Simulation summary

Formula  Space group  Case  Theory  Mean atomic volume [Å³/atom]  lab value
In5Bi3  I4/mcm  -  SevenNet-0 (machine-learned potential)  29.9  -
orthorhombic ruthenium diboride  -  +2% uniaxial strain along [001]  optB88-vdW  9.3  unstrained RuB2 (Pmmn): volume 8.97 Å³/atom (diffraction)
cubic magnesium peroxide  -  -  PBEsol  9.5  -
Hg4SSe2Te  Cm  -  LDA  28.6  -
TiSiC2  P3m1, no. 156  -  PET-OMat-S (machine-learned potential)  11.9  -
ZrTiSi4  F222, no. 22  -1.6% biaxial strain in the (010) plane  r2SCAN  14.9  -
wurtzite gallium phosphide  P63mc, no. 186  at 2 GPa  r2SCAN  19.8  GaP (F-43m) at ambient pressure: volume 20.24 Å³/atom (diffraction)
SnSi2Ge3  I-4m2, no. 119  +3% biaxial strain in the (001) plane  PBE  25.2  -
SnSiWO6  R3, no. 146  +0.5% uniaxial strain along [0001]  PET-OMat-S (machine-learned potential)  13.5  -
SnGeS4  I-4, no. 82  +2.4% uniaxial strain along [100]  MACE-MPA-0 (machine-learned potential)  27.7  -
Nb4TaN5  P-6m2, no. 187  -1% uniaxial strain along [0001]  PET-OMAD-S (machine-learned potential)  10.6  -
Ag3CuAl8  C222, no. 21  -1.6% biaxial strain in the (001) plane  EAM (force field)  17.7  -
Sb (antimony)  I41/amd, no. 141  -  TPSS  29.0  Sb (R-3m): volume 30.20 Å³/atom (diffraction)
Zn2Hg2S3Se  R3m, no. 160  -  MACE-MPA-0 (machine-learned potential)  24.4  -
Co2PtPdNi4  Pmmm, no. 47  -  PBEsol  11.6  -
Pb2SnGeF8  P4mm  -  rVV10  15.8  -
NbTi3O8  C2/m, no. 12  -  r2SCAN  10.8  -
GeSi2  Imm2, no. 44  +0.8% biaxial strain in the (001) plane  GFN1-xTB (tight binding)  22.9  -
SiC7  P-43m, no. 215  +1% biaxial strain in the (001) plane  PET-MAD-S 1.6 (machine-learned potential)  7.0  -
MgZn3Te4  P63mc, no. 186  -  PBEsol  29.3  -
CsMgBr3  P63/mmc  -  PET-OMat-S (machine-learned potential)  35.1  -
LiInCl2  R-3m, no. 166  at 9 GPa  PBEsol  17.8  -
TiCoAgAl  P4mm, no. 99  -3.6% biaxial strain in the (001) plane  MACE-MPA-0 (machine-learned potential)  14.2  -
Fe2CoNi  Pmmm  -  PBEsol  10.8  -
ScHS2  Cmc21, no. 36  -  PET-OMat-S+D3(BJ) (machine-learned potential)  19.0  -
Ta3Nb3CN2  P3m1  -2.25% biaxial strain in the (0001) plane  MACE-MPA-0 (machine-learned potential)  13.2  -
Hf4TiCN4  R3m  +0.75% uniaxial strain along [11-20]  SevenNet-l3i5 (machine-learned potential)  11.5  -
Cr3Mo3CN5  P3m1, no. 156  -  MACE-MPA-0 (machine-learned potential)  9.6  -
Fe2PtNi5  P4/mmm, no. 123  -  PET-OMat-S (machine-learned potential)  11.7  -
In2GaAsSb2  P3m1  at 1.5 GPa  RPBE  32.0  -
NbOS  Cmmm, no. 65  at 9 GPa  PET-OMAD-S (machine-learned potential)  14.5  -
Ti2VPtSi4  Pm, no. 6  at 4 GPa  PET-OMat-S (machine-learned potential)  14.3  -